Calculated properties

formula & space group & system & method & remark & result & expt. \\
\hline
ReMoS$_4$ & Pmmn & 2D sheet, number of layers: 1 & PBE+D3(BJ) & - & workfunction 4.50 eV & - \\
TlGaTe2 & I4/mcm & - & GW (G0W0@PBE) & - & calculated electronic band gap 1.10 eV & band gap = 0.84 eV (thermal gap from electrical transport) \\
MgTiO$_3$ (magnesium titanate) & - & (0001) thin film, ~9 Å thick & DFT (PBE) & - & E$_{vac}$ − E$_{VBM}$ 4.28 eV & - \\
ordered GaAs$_{0.8}$Sb$_{0.2}$ (010) surface & Imm2 & film thickness 10.2 Å & HSE06@PBE & - & E$_{vac}$ − E$_{VBM}$ 4.88 eV & - \\
ordered AlP$_{0.6}$As$_{0.4}$ (11$\bar{2}$0) surface & R3m & film thickness 5.9 Å & PET-OMAD-S+D3(BJ) (machine-learned potential) & - & surface energy per unit area 1.22 J/m2 & - \\
MgCdF4 & Cmmm & - & DFT (PBEsol) & - & atomic volume 13.1 Å³/atom & - \\
GeSc$_2$Se$_2$Te$_2$ (100) surface & Imm2 & film thickness 8.5 Å & HSE06 hybrid DFT & - & E$_{vac}$ − E$_{VBM}$ 4.89 eV & - \\
ordered Hg$_{0.8}$Zn$_{0.2}$S (11$\bar{2}$0) surface & R3m & film thickness 4.2 Å & DFT (PBE) & - & mean NN distance 2.431 Å; extent of the slab's atomic coordinates along the surface normal 2.535 Å; minimum atomic pair distance r$_{min}$ 2.267 Å & - \\
ordered In$_{0.5}$Al$_{0.5}$N & Pmc2$_1$ & - & DFT-LDA & - & calculated electronic band gap 1.26 eV & In0.5Al0.5N (alloy, wurtzite, P63mc): optical gap = 2.56 eV (film, sputtered on sapphire, degenerate n-type 10^20-10^21 cm-3, Burstein-Moss shifted) \\
ordered Sn$_{0.5}$Ge$_{0.5}$O$_2$ (110) surface & I4$_1$md & film thickness 4.7 Å & HSE06 hybrid DFT & - & E$_{vac}$ − E$_{VBM}$ 9.41 eV & - \\
Li$_2$NbTi & P4/mmm & - & DFT (PBE) & doubtful: the cell and its end members may not have kept one structure & mixing energy relative to NbLi and TiLi in the Pm$\bar{3}$m structure -15.86 meV atom⁻¹ & - \\
Pt2Ga3 & P-3m1 & (0001) surface, 10.5 Å film & DFT (PBE) & - & workfunction 4.34 eV & - \\
CsCl-type AuMg (110) surface & - & film thickness 4.6 Å & DFT (PBEsol) & - & DOS within ~0.2 eV of E$_F$ 0.468 states/eV per atom & - \\
rock salt lead selenide & Fm$\bar{3}$m & Ag at the Pb position (AgPb), with 25% silver & DFT (PBE) & - & calculated E$_{gap}$ (HOMO-LUMO) 0.000 eV & - \\
CsCrCl3 & C2/m & - & DFT (PBEsol) & not the ground state & atomic volume 27.0 Å³/atom & CsCrCl3 (P63mc): volume = 28.38 Å³/atom (diffraction) \\
strontium carbide-I & - & La at the Sr position (LaSr), 1 out of 8 & DFT (PBE) & - & substitutional energy -0.26 eV & - \\
Ti$_4$CN (100) surface & I$\bar{4}$m2 & film thickness 4.2 Å & DFT-LDA & - & DOS within ~0.2 eV of E$_F$ 0.806 states/eV per atom & - \\
SnMn$_3$ (0001) surface & P6$_3$/mmc & film thickness 4.3 Å & DFT (PBE) & - & mean NN distance 2.658 Å; extent of the slab's atomic coordinates along the surface normal 2.954 Å; minimum atomic pair distance r$_{min}$ 2.624 Å & - \\
GaAlN2 & Cm & Cd substituting for Al (site 2 of 3), 1 in 9 & DFT (PBEsol) & - & cell parameter a 11.69 Å; unit-cell parameter b 3.167 Å; lattice parameter c 7.517 Å; average distance from the dopant site to its 4 nearest neighbors 2.165 Å; volumetric strain based on volume per atom 2.406 % & - \\
Al3GaN2P2 & Pm & - & DFT (PBEsol) & doubtful & θ$_D$ from the mean sound velocity 551.3 K & - \\
ordered W$_{0.5}$Mo$_{0.5}$Te$_2$ & P$\bar{6}$m2 & Nb at the Mo position (NbMo), 1 out of 4 & PET-MAD-S 1.6+D3(BJ) (machine-learned potential) & - & substitutional energy -0.88 eV & - \\
Ga$_3$InAs$_2$Sb$_2$ & Cm & - & SevenNet-0 (machine-learned potential) & - & E$_{form}$ -0.21 eV per atom & - \\
1T-SnSe2 & P-3m1 & sheet, 1 layer & PBEsol+D3 & - & E$_{form}$ -0.27 eV per atom & - \\
Al$_{10}$MoNb & P312 & neutral missing Al atom (VAl) (site 3 of 5), supercell size: 36 atoms & r2SCAN meta-GGA & - & DOS within ~0.4 eV of E$_F$ 0.286 states/eV per atom & - \\
zinc-blende GaP & F-43m & (110) surface, 7.7 Å film & revPBE & doubtful: it includes the strain energy of another functional's geometry & surface energy per unit area 0.67 J/m2 & surface energy = 1.5 J/m² (single crystal, (110) face, indentation bend fracture) \\
LiSiNO & Pca2$_1$ & neutral missing N atom (VN), supercell size: 32 atoms & PW91 & - & total spin moment m$_s$ of the cell 0.999 μB; largest atomic spin magnetic moment 0.160 μB & - \\
Sn$_2$AuNi (11$\bar{2}$0) surface & P$\bar{3}$m1 & film thickness 4.2 Å & DFT (PBE) & - & surface energy per unit area 0.69 J/m2 & - \\
ordered Sc$_{0.5}$Ga$_{0.5}$N (11$\bar{2}$0) surface & P3m1 & film thickness 10.1 Å & DFT (PBE) & - & E$_{vac}$ − E$_{VBM}$ 4.06 eV & - \\
ordered Hf$_{0.5}$Zr$_{0.5}$N & C2/m & O at the N position (ON) (next to 2 Hf and 4 Zr), with 25% oxygen & DFT (PBE) & - & DOS within ~0.4 eV of E$_F$ 0.344 states/eV per atom & - \\
ZrSiS & P4/nmm & - & DFT (PBE) & doubtful: it includes the strain energy of another functional's geometry & E$_{form}$ -1.24 eV per atom & - \\
GaIn$_2$Se$_2$S & - & 2D sheet & DFT (PBE) & doubtful & E$_{vac}$ − E$_{VBM}$ 5.94 eV & - \\
GaInScN$_3$ (11$\bar{2}$0) surface & P3m1 & film thickness 6.3 Å & DFT (PBEsol) & - & surface energy per unit area 1.87 J/m2 & - \\